Calculated properties

We ran r2SCAN on orthorhombic barium disilicide (uniaxially strained by +1.5% along [001]) and found that its calculated smallest direct gap is 1.160 eV. Experiment gives BaSi2 (Pnma) a smallest direct gap of 1.39 eV (film, 500 nm, 295 K, direct absorption edge from photocurrent spectrum).

We ran HSE06 on monoclinic ScGe2SbTe5 (Cm, no. 8) (remark: doubtful) and found that its calculated smallest direct gap is 0.796 eV.

When rhombohedral ordered ZnIn0.5Ga1.5O4 (R-3m, no. 166) is calculated with M06-SX, the calculated smallest direct gap is 4.239 eV.

When tetragonal Ag2HgGeTe4 (I-4, no. 82) (+1.5% (001) biaxial strain, out-of-plane dimension fixed) is calculated with HSE06, the calculated smallest direct gap is 0.517 eV, the ΔE vs. the undeformed cell is 3.637 meV/atom and the mean in-plane normal stress in the tension-positive convention is 1.216 GPa.